DFT results

| Crystal | Space group | System | Functional | Remark | Result | measured |
|---|---|---|---|---|---|---|
| orthorhombic H5NI2 | Imm2 | - | LDA | - | effective mass of electrons 0.29 m0 | - |
| Sc3HfZr2Ir6 | C2/m | - | PET-MAD-S 1.6 (machine-learned potential) | - | aggregate shear-wave velocity VS 2.069 km s⁻¹; Debye characteristic temperature from elastic data 267.8 K | - |
| TiWSi | P4/nmm | on the lattice of TiVSi | LDA | - | near-Fermi-level density of states (DOS, window half-width ≈ 0.2 eV) 0.491 states/eV per atom | - |
| triclinic Sr6Al4As5P3 | P1 | - | r2SCAN+D3(BJ)-ATM | doubtful: it includes the strain energy of another functional's geometry | heat of formation -1.19 eV per atom | - |
| orthorhombic strontium peroxide | Cmcm | +1% biaxial strain in the (001) plane | DD-RSH-CAM | - | calculated bandgap energy 7.18 eV | - |
| Ca3Ni2O5 | Immm | - | rigid-ion Morse (force field) | doubtful: it relaxed to a cell whose proportions differ from the given one's by over 8%; without LO-TO splitting | highest phonon wavenumber at q = 0 (without LO–TO splitting) 708 cm-1 | - |
| monoclinic ZnHgSeTe | Cm | - | PBEsol | - | atomic volume 28.3 Å3/atom | - |
| β-Ga2O3 | C2/m | - | r2SCANh | - | calculated bandgap energy 3.94 eV | band gap = 4.9 eV (direct) |
| tetragonal La2AgAl7 | P-4m2 | - | PBEsol | - | elastic stiffness constant C33 135.0 GPa; elastic stiffness constant C44 37.46 GPa; polycrystalline Poisson's ratio ν (Hill average) 0.289; aggregate compressional wave velocity VP 5.269 km s⁻¹; aggregate shear-wave velocity VS 2.868 km s⁻¹; Debye characteristic temperature from elastic data 347.4 K | - |
| tetragonal MgTaPd6 | P4/mmm | - | PBEsol | - | atomic volume 14.9 Å3/atom | - |
| YIr4In | F-43m | - | vdW-DF-cx | - | near-Fermi-level density of states (DOS, window half-width ≈ 0.2 eV) 1.057 states/eV per atom | - |
| tetragonal NiPdAu2In8 | I4/mmm | on the lattice of NiPdAu2Sn8 | r2SCAN | - | wavenumber of the lowest-lying optical phonon at the Brillouin zone centre (negative if imaginary) 56.49 cm-1 | - |
| Sn6Si3Ge | R3m | at 4.5 GPa | PBEsol | without LO-TO splitting | highest phonon wavenumber at q = 0 (without LO–TO splitting) 385 cm-1 | - |
| hexagonal Ti4CuAl5 | P-6m2 | - | MACE-MPA-0 (machine-learned potential) | - | atomic volume 15.9 Å3/atom | - |
| cubic ordered Mg0.25Zn0.75O | P-43m | at 6 GPa | PBEsol | without LO-TO splitting | highest phonon wavenumber at q = 0 (without LO–TO splitting) 564 cm-1 | - |
| HfSiO4 | I41/amd | +3% shear strain between [110] and [001] | PET-MAD-S 1.6 (machine-learned potential) | - | isotropic average of the lattice thermal conductivity tensor at 300 K 19.90 W/(m·K); κL perpendicular to c at 300 K 18.26 W/(m·K); c-axis phonon thermal conductivity κph at T = 300 K 23.18 W/(m·K); lattice thermal conductivity (κxx + κyy + κzz)/3 at 300 K with one isotope per element 20.05 W/(m·K) | unstrained HfSiO4 (I41/amd): thermal conductivity = 11 W/(m K) (polycrystal, 295 K), thermal conductivity = 13.3 W/(m K) (polycrystal, 97.6% dense, 303 K, laser flash and hot disk) |
| Pt2SiGe3 | Pm | - | PBEsol | - | aggregate compressional wave velocity VP 4.601 km s⁻¹; aggregate shear-wave velocity VS 2.403 km s⁻¹; Debye characteristic temperature from elastic data 311.3 K | - |
| CsLiCdS2 | I-4m2 | - | LAK | - | effective mass of electrons 0.29 m0 | - |
| tetragonal FeNiZn2 | P4/mmm | - | r2SCAN+rVV10 | - | heat of formation -0.11 eV per atom | - |
| CaAl2TiO6 | R3 | - | MACE-MPA-0 (machine-learned potential) | - | Voigt–Reuss–Hill shear modulus 86.09 GPa; aggregate Young's modulus Y (VRH) 221.5 GPa; elastic stiffness constant C11 339.2 GPa; elastic stiffness constant C12 151.9 GPa; elastic stiffness constant C13 81.47 GPa; elastic stiffness constant C33 274.7 GPa | - |
| tetragonal MnFeTe2 | P-4m2 | - | BEEF-vdW | without LO-TO splitting | highest phonon wavenumber at q = 0 (without LO–TO splitting) 272 cm-1 | - |
| rhombohedral Ga4BAs5 | R3m | - | HSE06 | doubtful: it includes the strain energy of another functional's geometry | heat of formation -0.26 eV per atom | - |
| NaIn2SbTe2 | I-4m2 | - | LAK | - | calculated direct band gap 0.613 eV | - |
| LaNiO2 | P4/mmm | -1.6% biaxial strain in the (001) plane | PBEsol | - | atomic volume 12.4 Å3/atom | - |